B19 VPt (+0.8% uniaxial strain along [010]) was studied in MEAM (force field), where its mean atomic volume equals 14.1 Å3/atom. As measured, unstrained VPt (P4/mmm) has a volume of 14.08 Å³/atom (diffraction). TiAuIn2 (P4/mmm) (-1.2% uniaxial strain along [001]) was studied in DFT-r2SCAN, where its mean atomic volume equals 19.1 Å3/atom. Within DFT-r2SCAN, niggliite (PtSn) (-0.8% biaxial strain in the (11-20) plane) is found to have a mean atomic volume of 20.2 Å3/atom. As measured, unstrained PtSn (P63/mmc) has a volume of 19.81 Å³/atom (diffraction). Ta2Mo3N5 (P-6m2) was studied in r²SCAN+D3(BJ)-ATM, where its mean atomic volume equals 10.3 Å3/atom. In4AlP4Sb (R3m) was studied in rev-vdW-DF2, where its mean atomic volume equals 27.0 Å3/atom. Within SevenNet-0 (machine-learned potential), Ba2TlSbO6 (I4/m) is found to have a mean atomic volume of 15.6 Å3/atom. Within rSCAN, HfOsIrAl (F-43m) is found to have a mean atomic volume of 15.4 Å3/atom. Zr4AuIn3 (P4/mmm) was studied in DFT-HSE06, where its mean atomic volume equals 21.2 Å3/atom. Within DFT-r2SCAN, Ta3Mo3Sb2 (R32) is found to have a mean atomic volume of 17.3 Å3/atom. Within PET-MAD-S 1.6 (machine-learned potential), SrCaCl2 (R-3m) (remark: doubtful: it relaxed to a cell whose proportions differ from the given one's by over 8%) is found to have a mean atomic volume of 36.3 Å3/atom. B6Ge (R-3m) was studied in HISS, where its mean atomic volume equals 9.4 Å3/atom. Within PET-OMat-S (machine-learned potential), InGa2BP4 (Cm) is found to have a mean atomic volume of 19.6 Å3/atom. rock salt YSb was studied in vdW-DF2, where its mean atomic volume equals 32.2 Å3/atom. In the lab, it shows a volume of 29.28 Å³/atom (diffraction). Within DFT-r2SCAN, L12 Cu3Pt is found to have a mean atomic volume of 12.5 Å3/atom. NaYIn2Cl6 (R3) was studied in DFT-r2SCAN, where its mean atomic volume equals 29.6 Å3/atom. Cu2MgSiSe2Te2 (C2) was studied in DFT-PBEsol, where its mean atomic volume equals 24.2 Å3/atom.